First-principles data

## YScIn2N4 (space group I-4m2)
PET-OMat-S (machine-learned potential) results
minimum optical phonon frequency ω_min at the Γ point (imaginary modes negative): 128.7 cm⁻¹

## orthorhombic PtAg₃ (space group Pmmm, No. 47)
PBEsol+SOC results
near-Fermi-level density of states (DOS, window half-width ≈ 0.2 eV): 0.374 states/eV per atom
average electron speed at the Fermi level: 6.939 10⁵ m/s

## diamond (C), pressurized to 15 GPa
PBEsol results
lattice parameter a: 3.517 Å
density ρ: 3.669 g/cm³
mean nearest-neighbour (NN) spacing: 1.523 Å
shortest C–neighbor distance in the first coordination shell: 1.523 Å
longest C–neighbour distance in the first coordination sphere: 1.523 Å
ΔV/V0: -3.101 %
lab value: C (diamond, Fd-3m) at ambient pressure: a = 3.567 Å (298 K, natural specimen, X-ray diffraction), density 3.5 g/cm³ (CVD)

## K2PdCl4 (space group P4/mmm)
PBEsol results
remark: without LO-TO splitting
ω_max(Γ): 336 cm⁻¹
lab value: highest zone-centre phonon 332 cm⁻¹ (powder, far-infrared spectrum)

## cubic Al (space group Fm-3m, No. 225), -0.75% (001) biaxial strain
PET-MAD-S 1.6 (machine-learned potential) results
volume: 15.8 Å3/atom
lab value: unstrained Al (Fm-3m): volume 16.41 Å³/atom (diffraction)

## tetragonal TiH₂ (space group I4/mmm, No. 139), cell parameters taken from HfH₂
PBEsol results
Debye temperature (elastic): 553.6 K

## zircon-type LuVO4 (space group I41/amd)
PBE results
formation energy from the elements: -2.99 eV/atom

## NaCl-type HgS
LAK results
computed band gap: 0.00 eV
lab value: HgS (P3221): band gap 2.0 eV

## B2AsSb (space group P-4m2), +3.6% biaxial strain in the (001) plane, other dimensions held
PET-MAD-S 1.6 (machine-learned potential) results
elastic strain energy: 33.45 meV per atom
average in-plane stress (tensile positive): 8.732 GPa

## CrB-type TaB
r2SCAN results
near-Fermi-level density of states (DOS, window half-width ≈ 0.2 eV): 0.199 states/eV per atom
average electron speed at the Fermi level: 6.740 10⁵ m/s
unscreened plasma energy averaged over polarisation directions: 5.157 eV
direction-averaged ρλ: 14.32 10⁻¹⁶ Ω m²

## zinc-blende GeC
PET-OMAD-S (machine-learned potential) results
isotropic shear modulus μ (Hill approximation): 141.6 GPa
polycrystalline Young's modulus (Hill): 335.4 GPa
largest normal-mode wavenumber at the simulation cell's Brillouin-zone center: 743.5 cm⁻¹
ΔE_mix vs. Fd-3m Ge and Fd-3m C: 362.2 meV per atom
Poisson's ratio from the Hill-averaged bulk and shear moduli: 0.185
isotropic aggregate VP: 7.869 km s⁻¹

## tetragonal BeZnS₂ (space group P-4m2, No. 115)
PET-OMat-S (machine-learned potential) results
remark: without LO-TO splitting
ω_max(Γ): 551 cm⁻¹

## trigonal ScGaAlN₃ (space group P3m1, No. 156)
r2SCAN results
Debye temperature (elastic): 826.5 K

## wurtzite ZnO (space group P63mc), +1% biaxial strain in the (0001) plane
GW (G₀W₀@PBE) results
computed minimum direct band gap: 1.898 eV
lab value: unstrained ZnO (adamantine, P63mc): band gap 3.3 eV (300 K)

## rock-salt BaO
PBE results
bulk elastic modulus: 70 GPa
lab value: bulk modulus 66.2 GPa (halite, 298 K, isothermal, K' fixed at 5.7)

## trigonal Ga₂BP₃ (space group P3m1, No. 156)
PBEsol results
remark: doubtful
ε(0): 12.0